Calculated properties

Crystal	Space group	Case	experiment	Method	Remark	Result
ordered AlP₀.₇₅As₀.₂₅	R3m	-	-	r²SCAN	-	theoretical widest gap near the Fermi level 1.679 eV; theoretical gap between filled and empty levels 1.679 eV
ordered Ge₀.₀₆₂₅Si₀.₉₃₇₅	Cm	-	-	GFN1-xTB (tight binding)	-	theoretical widest gap near the Fermi level 0.285 eV; theoretical gap between filled and empty levels 0.285 eV
NaCo5O3F5	Cm	-	-	HSE	not the ground state	theoretical widest gap near the Fermi level 2.703 eV; theoretical gap between filled and empty levels 2.703 eV; largest spin moment on one atom 2.596 μB
AgCu₇O₄	P2/m	-	-	revPBE+D3	-	theoretical widest gap near the Fermi level 0.588 eV; theoretical gap between filled and empty levels 0.588 eV
ordered Al₀.₂₅Ga₀.₇₅P	P4̄2m	arsenic-for-phosphorus substitution, +2.4% (001) epitaxial strain, dopant fraction 1/16	-	HSE06@PBE	-	theoretical widest gap near the Fermi level 1.904 eV; theoretical gap between filled and empty levels 1.904 eV
ZnGa₂S₄ (zinc thiogallate)	-	copper-for-zinc substitution in a sheet, substitution level 1/4	-	GGA-PBEsol	doubtful: the moment doesn't fit the electron count, so bands are partly filled on this k-mesh	theoretical widest gap near the Fermi level 0.647 eV; theoretical gap between filled and empty levels 0.000 eV
Ba₂LaTaO₆	R3̄	neutral barium-site vacancy, 40-site supercell	-	GGA-PBE	-	theoretical widest gap near the Fermi level 3.793 eV; theoretical gap between filled and empty levels 0.000 eV
Y₂Ge₂O₇ (yttrium pyrogermanate)	C2/m	-	-	SCAN	-	theoretical widest gap near the Fermi level 4.595 eV; theoretical gap between filled and empty levels 4.595 eV
ZrSiC2	R3m	neutral C interstitial, 28-atom cell	-	DFT-LDA	-	theoretical widest gap near the Fermi level 0.293 eV; theoretical gap between filled and empty levels 0.152 eV
GeBi₄Te₇	P3̄m1	-	band gap 0.21 eV (electrical resistivity)	HSE	-	theoretical widest gap near the Fermi level 0.719 eV; theoretical gap between filled and empty levels 0.719 eV
Cd₃SSe₂	Cm	phosphorus-for-sulfur substitution (site 1 of 2), substitution level 1/6	-	r²SCAN	doubtful: the moment doesn't fit the electron count, so bands are partly filled on this k-mesh	theoretical widest gap near the Fermi level 0.972 eV; theoretical gap between filled and empty levels 0.000 eV
rutile titania	P4₂/mnm	gallium-for-titanium substitution, substitution level 1/8	undoped TiO2 (rutile, P42/mnm): band gap 3.1 eV (bulk)	GGA-PBE	doubtful	theoretical widest gap near the Fermi level 1.876 eV
AlSb	P3m1	under +2.25% of biaxial strain in the (0001) plane	unstrained AlSb (zincblende, F-43m): band gap 1.62 eV	LAK	-	theoretical widest gap near the Fermi level 1.183 eV; theoretical gap between filled and empty levels 1.183 eV
Fe2P-type barium iodide	-	selenium-for-iodine substitution (4-fold site), 5.56% Se-doped	-	HSE06+D3(BJ)	-	theoretical widest gap near the Fermi level 1.939 eV; theoretical gap between filled and empty levels 1.832 eV; net spin moment of the cell 1 μB; largest spin moment on one atom 0.434 μB
ordered InSe₀.₇₅S₀.₂₅	-	freestanding sheet	-	HSE06@PBE	-	theoretical widest gap near the Fermi level 2.530 eV; theoretical gap between filled and empty levels 2.530 eV
ilmenite-type zinc metagermanate	-	silicon-for-germanium substitution, substitution level 1/8	-	HSE06@PBE	-	theoretical widest gap near the Fermi level 4.405 eV; theoretical gap between filled and empty levels 4.405 eV
InGaSe2	P63mc	neutral Se vacancy (next to 3 In), 32-atom cell	-	HSE06@PBE	-	theoretical widest gap near the Fermi level 0.899 eV; theoretical gap between filled and empty levels 0.899 eV
3C-silicon carbide	-	antimony-for-silicon substitution, substitution level 1/16	undoped SiC (F-43m): band gap 2.3 eV	HSE	-	theoretical widest gap near the Fermi level 2.102 eV; theoretical gap between filled and empty levels 0.000 eV
alpha-cristobalite silicon dioxide	P4₁2₁2	neutral oxygen-site vacancy, 24-site supercell	undoped SiO2 (quartz, P3121): band gap 9.0 eV (approximate)	PBE0@PBE	-	theoretical widest gap near the Fermi level 7.776 eV; theoretical gap between filled and empty levels 7.776 eV
MgCl₂ (magnesium dichloride)	P4₂/mnm	-1% biaxial strain in the (001) plane	unstrained MgCl2 (R-3m): band gap 9.2 eV	HSE06@PBE	-	theoretical widest gap near the Fermi level 5.983 eV; theoretical gap between filled and empty levels 5.983 eV
BaH2	Pnma	-	-	rev-vdW-DF2	-	theoretical widest gap near the Fermi level 2.842 eV; theoretical gap between filled and empty levels 2.842 eV
CrF₃ (chromium trifluoride)	R3̄c	-	ordered moment 3 μB (for Cr, 4.2 K)	PBE0	-	theoretical widest gap near the Fermi level 5.402 eV; theoretical gap between filled and empty levels 5.402 eV; largest spin moment on one atom 2.868 μB
Si3GeO8	C2	-	-	r²SCAN	-	theoretical widest gap near the Fermi level 5.493 eV; theoretical gap between filled and empty levels 5.493 eV
CdHfO3	Cm	neutral H interstitial, 30-atom cell	-	GGA-PBE	-	theoretical widest gap near the Fermi level 1.937 eV; theoretical gap between filled and empty levels 0.000 eV
Ga₅AlAs₆	P1	-	-	HSE06@PBE	-	theoretical widest gap near the Fermi level 1.342 eV; theoretical gap between filled and empty levels 1.342 eV
GaP (gallium(III) phosphide)	-	-	band gap 2.26 eV (300 K)	r²SCAN	-	theoretical widest gap near the Fermi level 1.908 eV; theoretical gap between filled and empty levels 1.908 eV
ordered GaP₀.₅As₀.₅	P3m1	-	GaP0.5As0.5 (alloy, F-43m): band gap 2.05 eV	DFT-LDA	-	theoretical widest gap near the Fermi level 0.606 eV; theoretical gap between filled and empty levels 0.606 eV
GeSi₂N₄	Pm	-	-	PBEsol0	-	theoretical widest gap near the Fermi level 5.949 eV; theoretical gap between filled and empty levels 5.949 eV
SnGeSiN₄	Pm	-	-	PBE0	-	theoretical widest gap near the Fermi level 3.609 eV; theoretical gap between filled and empty levels 3.609 eV
Pb2SSe	R-3m	-	PbS0.5Se0.5 (alloy, Fm-3m): band gap 0.33 eV (300 K)	rev-vdW-DF2	-	theoretical widest gap near the Fermi level 0.231 eV; theoretical gap between filled and empty levels 0.231 eV
willemite-II silicon nitride	-	neutral nitrogen-site vacancy, 28-site supercell	undoped Si3N4 (amorphous): band gap 5.0 eV (stoichiometric)	B3LYP	-	theoretical widest gap near the Fermi level 2.334 eV; theoretical gap between filled and empty levels 0.000 eV; net spin moment of the cell 1 μB; largest spin moment on one atom 0.101 μB
Sr2AlTaO6	C2/m	-	-	GGA-PBEsol	-	theoretical widest gap near the Fermi level 3.587 eV; theoretical gap between filled and empty levels 3.587 eV